{"compound": "orthorhombic CuSnO₃", "space_group": "Ibca", "method": "r²SCAN+rVV10", "calculated bandgap [eV]": 1.2}
{"compound": "tetragonal Eu₃Dy₂Si₃", "space_group": "I422", "method": "r2SCAN meta-GGA", "remark": "4f levels left out", "calculated bandgap [eV]": 0.0}
{"compound": "La3Re3O11", "space_group": "Pn-3", "method": "r2SCAN meta-GGA", "calculated bandgap [eV]": 0.0}
{"compound": "orthorhombic H₆B₈O₁₅", "space_group": "Aem2", "method": "HSE06 hybrid DFT", "calculated bandgap [eV]": 9.6}
{"compound": "A-La₂O₃", "observed": "band gap 5.8 eV (hexagonal)", "method": "HSE06 hybrid DFT", "calculated bandgap [eV]": 5.3}
{"compound": "rhombohedral TiTaFe₆", "space_group": "R3̄m", "method": "r2SCAN meta-GGA", "calculated bandgap [eV]": 0.0}
{"compound": "PtWO4", "space_group": "P21/m", "system": "no spin", "method": "B3LYP", "calculated bandgap [eV]": 1.9}
{"compound": "pyrochlore Bi₂Zr₂O₇", "observed": "Bi2Zr2O7 (defect fluorite, Fm-3m): band gap 2.27 eV (powder, UV-Vis-NIR diffuse reflectance)", "method": "HSE06 hybrid DFT", "calculated bandgap [eV]": 4.0}
{"compound": "γ-MnSe", "observed": "MnSe (P63mc): band gap 3.5 eV (nanostructure, optical gap)", "method": "r2SCAN meta-GGA", "calculated bandgap [eV]": 2.4}
{"compound": "hexagonal Li₃ScNi₂", "space_group": "P6/mmm", "method": "r2SCAN meta-GGA", "calculated bandgap [eV]": 0.0}
{"compound": "orthorhombic SiNBr", "space_group": "Pca2₁", "method": "G0W0 with spin-orbit coupling", "calculated bandgap [eV]": 6.9}
{"compound": "monoclinic Zn₄BeO₅", "space_group": "P2₁", "method": "r2SCAN meta-GGA", "calculated bandgap [eV]": 2.0}
{"compound": "orthorhombic BeH(BH₄)", "space_group": "C222₁", "method": "HSE06 hybrid DFT", "calculated bandgap [eV]": 5.7}
{"compound": "monoclinic NiCrO₂", "space_group": "P2₁/m", "method": "r²SCAN+U", "calculated bandgap [eV]": 0.7}
{"compound": "MgCd2FeSn2O8", "space_group": "Pmc21", "method": "r²SCAN+U", "calculated bandgap [eV]": 0.1}
{"compound": "orthorhombic CoBrF", "space_group": "Pmn2₁", "method": "HSE06 hybrid DFT", "calculated bandgap [eV]": 3.1}